crystal  space group  case  experiment  method  result
Ti-Rh-Be compound TiRhBe$_2$  Fm$\bar{3}$m  -  -  DFT-r2SCAN  E$_{form}$ -0.50 eV atom⁻¹
copper chromium sulfide CuCrS$_2$  R3m  -  ordered moment 2.37 μB (for Cr, by neutron diffraction)  r2SCAN+rVV10  maximum on-site magnetic moment 2.73 Bohr magnetons; saturation magnetic polarisation J$_s$ 0.00 T; energy gain of the FM state over the most stable alternative spin configuration -4 meV per magnetic atom
cesium niobium molybdenum nitride CsNbMoN$_4$  F$\bar{4}$3m  -  -  DFT-r2SCAN  calculated smallest direct gap 1.19 eV
titanium tantalum niobium boride TiTa$_2$NbB$_4$  Pmm2  -  -  DFT-PBEsol  temperature coefficient of the phonon-limited resistivity at 300 K 0.47 % per K
PbGe2Se3  Cmc21  -  -  optB88-vdW  E$_{form}$ -0.34 eV atom⁻¹
nickel zinc germanide NiZnGe  F$\bar{4}$3m  -  -  DFT-r2SCAN  V/N 14.6 Å3/atom
strontium titanium tin oxide Sr$_8$TiSn$_3$O$_{16}$  Immm  -  -  DFT-r2SCAN  theoretical density 5.56 g/cc; energy relative to the most stable decomposition products 7 meV per atom; cohesive energy per atom 5.46 eV atom⁻¹
scandium niobium carbide Sc$_2$NbC$_2$  P3m1  -  -  r2SCAN+rVV10  E$_{form}$ -0.70 eV atom⁻¹
Li-Pt-Ga compound Li$_2$PtGa  F$\bar{4}$3m  -  -  PBEsol with the coupling to phonons  electronic specific heat coefficient γ 4.56 mJ/(mol K²)
ordered Rb$_{0.5}$Li$_{0.5}$I$_{0.5}$Br$_{0.5}$  Cmcm  -  -  DFT-r2SCAN  theoretical density 3.53 g/cc; energy relative to the most stable decomposition products 4 meV per atom; cohesive energy per atom 2.96 eV atom⁻¹
wolframite InTaO$_4$  -  -  -  DFT-HSE06  calculated energy band gap 5.34 eV
ordered In$_{0.5}$Ga$_{0.5}$Br$_2$  Pnna  -  -  DFT-HSE06  calculated energy band gap 3.24 eV
Re3Os  P63/mmc  -  -  DFT-r2SCAN  bulk resistivity at room temperature 15.3 μΩ cm
chromium iridium silicide Cr$_6$IrSi  Pm$\bar{3}$  -  -  DFT-r2SCAN  net magnetization 0.00 Bohr magnetons per atom
Ti-Nb compound TiNb$_2$  Fmmm  -  -  DFT-r2SCAN  maximum on-site magnetic moment 0.54 Bohr magnetons; saturation magnetic polarisation J$_s$ 0.00 T; magnitude of the spin polarisation P at the Fermi energy 0.0 %; energy gain of the FM state over the most stable alternative spin configuration -6.9 meV per magnetic atom
Li$_5$NBr$_2$  Immm  ion: Li, by: vacancy  -  the learned potential PET-MAD (on structures that it relaxed and DFT didn't)  E$_m$ for Li vacancy migration (ML potential) 0.24 eV